Calculated properties

1. chalcopyrite magnesium germanium phosphide: r2SCAN meta-GGA volume 22.1 A^3/atom
2. AlHg2AgTe4 in I-42m: r2SCAN+rVV10 volume 32.4 A^3/atom
3. C12H9Ag3As2N2O12 in P-1: r2SCAN+rVV10 volume 11.1 A^3/atom
4. AgIn0.75As0.25Se2 in R-3m, random mixed crystal: r2SCAN meta-GGA volume 22.3 A^3/atom
5. BaZr0.476Sn0.524O3 in Pm-3m, random alloy: r2SCAN meta-GGA volume 14.5 A^3/atom
6. CoSe in P-3m1: r2SCAN+rVV10 volume 20.7 A^3/atom [expt.: CoSe (P63/mmc): volume = 15.12 Å³/atom (diffraction)]
7. Mn4BaO8 in I4/m: r2SCAN meta-GGA volume 10.9 A^3/atom
8. AuCa2N in Cmcm: r2SCAN meta-GGA volume 19.7 A^3/atom [expt.: volume = 19.89 Å³/atom (diffraction)]
9. Nb0.75Ti2.25B4 in Immm, random mixed crystal: r2SCAN meta-GGA volume 9.9 A^3/atom
10. Sc5GeS4 in I4/m: r2SCAN meta-GGA volume 18.4 A^3/atom
11. Sr2CuInO3S in P4/nmm: r2SCAN meta-GGA volume 16.2 A^3/atom
12. Ni2Si0.875Ge0.125O4 in Fd-3m, random mixed crystal: r2SCAN+U volume 9.4 A^3/atom